Computed values

* HgAg2SbTe4 (space group I-42m): GGA-PBEsol electronic density of states near the Fermi level (within about 0.2 eV) 0.436 states/eV per atom
* B2 ScAg (space group Pm-3m), +0.5% (001) biaxial strain: GGA-PBEsol electronic density of states near the Fermi level (within about 0.2 eV) 0.860 states/eV per atom, average vF 4.332 10⁵ m/s, elastic strain energy 0.086 meV/atom, average in-plane normal stress (+ tensile, − compressive) 0.298 GPa
* Ni6CuW (space group P4/mmm): AM05 electronic density of states near the Fermi level (within about 0.2 eV) 0.762 states/eV per atom
* Ni2Se (space group Cmcm), +2% uniaxial strain along [001]: optB88-vdW electronic density of states near the Fermi level (within about 0.2 eV) 1.113 states/eV per atom
* Ni2B (space group P6_3/mmc): LDA electronic density of states near the Fermi level (within about 0.2 eV) 0.617 states/eV per atom
* Al2In3P5 (space group C2/m): LDA electronic density of states near the Fermi level (within about 0.2 eV) 0.466 states/eV per atom
* MnFe2 (space group Cmcm): LDA electronic density of states near the Fermi level (within about 0.2 eV) 1.555 states/eV per atom, Voigt–Reuss–Hill shear modulus 179.1 GPa, E_VRH 457.5 GPa, ν_VRH 0.277, longitudinal wave velocity of the polycrystalline aggregate 7.833 km/s, shear sound speed (polycrystalline) 4.351 km/s
* ZnPt3V2 (space group P4/mmm), -0.8% (110) biaxial strain: r²SCAN electronic density of states near the Fermi level (within about 0.2 eV) 0.562 states/eV per atom, elastic strain energy 1.740 meV/atom, average in-plane normal stress (+ tensile, − compressive) -2.564 GPa
* corundum-type V2O3, -1% (11-20) biaxial strain: MS-B86bl electronic density of states near the Fermi level (within about 0.2 eV) 0.371 states/eV per atom, degree of spin polarisation around EF 100 %, highest spin magnetic moment among all atomic sites 1.915 μB [measured: unstrained V2O3 (R-3c): ordered moment = 1.2 μB (for V)]
* CoRuBa2O6 (space group Fm-3m): GGA-PBEsol electronic density of states near the Fermi level (within about 0.2 eV) 0.870 states/eV per atom, degree of spin polarisation around EF 18.20 %, Voigt–Reuss–Hill shear modulus 71.75 GPa, E_VRH 186.9 GPa, C11 221.0 GPa, C12 126.0 GPa
* MoErN2 (space group R-3m): GGA-PBEsol (remark: not the ground state) electronic density of states near the Fermi level (within about 0.2 eV) 2.713 states/eV per atom, average vF 0.652 10⁵ m/s, degree of spin polarisation around EF -89.53 %, highest spin magnetic moment among all atomic sites 2.494 μB
* PtCo6Rh (space group P-6m2): TPSS electronic density of states near the Fermi level (within about 0.2 eV) 0.768 states/eV per atom, degree of spin polarisation around EF -51.44 %, highest spin magnetic moment among all atomic sites 1.743 μB
* ZnRu3Hf4 (space group P4/mmm), 6 GPa: GGA-PBEsol electronic density of states near the Fermi level (within about 0.2 eV) 0.265 states/eV per atom
* Sn6AuPd3 (space group R-3m): HSE06 electronic density of states near the Fermi level (within about 0.2 eV) 0.284 states/eV per atom
* rock-salt TiC, uniaxial strain ε = -0.5% along [110]: GGA-PBEsol electronic density of states near the Fermi level (within about 0.2 eV) 0.149 states/eV per atom, elastic strain energy 0.341 meV/atom, uniaxial stress σ (positive in tension) -2.178 GPa, average vF 5.579 10⁵ m/s
* Sb2Ga2SSe5 (space group P-3m1), +1% [11-20] uniaxial strain, lateral dimensions fixed: PBEsol+D3(BJ) electronic density of states near the Fermi level (within about 0.2 eV) 0.182 states/eV per atom
* PdHf3 (space group Pm-3n): SCAN+rVV10 electronic density of states near the Fermi level (within about 0.2 eV) 1.085 states/eV per atom
* ZnScMg (space group P4/nmm): TM electronic density of states near the Fermi level (within about 0.2 eV) 0.735 states/eV per atom
* L10 PtCo, +1.5% (001) biaxial strain: rSCAN electronic density of states near the Fermi level (within about 0.2 eV) 0.824 states/eV per atom, average vF 4.239 10⁵ m/s, degree of spin polarisation around EF -64.96 %, highest spin magnetic moment among all atomic sites 2.172 μB, elastic strain energy 6.505 meV/atom, average in-plane normal stress (+ tensile, − compressive) 4.860 GPa [measured: PtCo (P4/mmm): ordered moment = 1.7 μB (for Co, on a powder)]
* CoB (space group Pnma), [100]–[010] shear strain: +1.5%: GGA-PBEsol (remark: doubtful: the average over energy may be far from the value at the Fermi level itself, and can even change the other way) electronic density of states near the Fermi level (within about 0.2 eV) 0.192 states/eV per atom
* Sb4GaAs5 (space group I-4), keeping the In4GaAs5 lattice: LAK electronic density of states near the Fermi level (within about 0.2 eV) 0.457 states/eV per atom
* AlPt3Mn2 (space group P4mm): LDA electronic density of states near the Fermi level (within about 0.2 eV) 0.643 states/eV per atom, degree of spin polarisation around EF 18.46 %, highest spin magnetic moment among all atomic sites 3.363 μB
* CoMnGe (space group P6_3/mmc), uniaxial strain ε = -1.5% along [11-20]: r²SCAN electronic density of states near the Fermi level (within about 0.2 eV) 0.392 states/eV per atom, degree of spin polarisation around EF -2.59 %, highest spin magnetic moment among all atomic sites 3.653 μB [measured: CoMnGe (hexagonal Ni2In-type, P63/mmc): ordered moment = 2.4 μB (for Mn, NMR)]
* Pd3PtGe4 (space group Pm): r²SCAN electronic density of states near the Fermi level (within about 0.2 eV) 0.251 states/eV per atom
* Ni6CoFe (space group P4/mmm): GGA-PBEsol electronic density of states near the Fermi level (within about 0.2 eV) 1.353 states/eV per atom, degree of spin polarisation around EF -78.30 %, highest spin magnetic moment among all atomic sites 2.785 μB, spin-orbit-induced magnetic anisotropy energy (positive for an easy axis) -0.023 meV/atom, MAE per unit volume (positive for easy-axis anisotropy) -0.357 MJ/m³, orbital magnetic moment of the most magnetic element 0.051 μB
* Cu8Ga (space group I4/mmm), +2% uniaxial strain along [001]: GGA-PBEsol electronic density of states near the Fermi level (within about 0.2 eV) 0.319 states/eV per atom, elastic strain energy 0.959 meV/atom, uniaxial stress σ (positive in tension) 1.418 GPa
* W2HfN (space group P4/nmm): r²SCAN electronic density of states near the Fermi level (within about 0.2 eV) 0.442 states/eV per atom, Voigt–Reuss–Hill shear modulus 141.7 GPa, E_VRH 365.3 GPa, C11 478.7 GPa, C12 185.6 GPa, C13 191.8 GPa
* Au4CoRu4 (space group I4/mmm), -1.2% (100) biaxial strain: optB88-vdW electronic density of states near the Fermi level (within about 0.2 eV) 1.231 states/eV per atom, degree of spin polarisation around EF -26.18 %, highest spin magnetic moment among all atomic sites 1.802 μB
* NiPd2PtGe4 (space group Pm): GGA-PBEsol electronic density of states near the Fermi level (within about 0.2 eV) 0.286 states/eV per atom
* TaP (space group Cmcm): r²SCAN electronic density of states near the Fermi level (within about 0.2 eV) 0.407 states/eV per atom, average vF 5.468 10⁵ m/s
* Pb2Ag2La (space group I4/mmm): HSE06 electronic density of states near the Fermi level (within about 0.2 eV) 0.215 states/eV per atom
* Al2Cr3MoC2 (space group P3m1), (10-10) in-plane biaxial strain of +1%, no out-of-plane cell relaxation: vdW-DF-C09 electronic density of states near the Fermi level (within about 0.2 eV) 0.787 states/eV per atom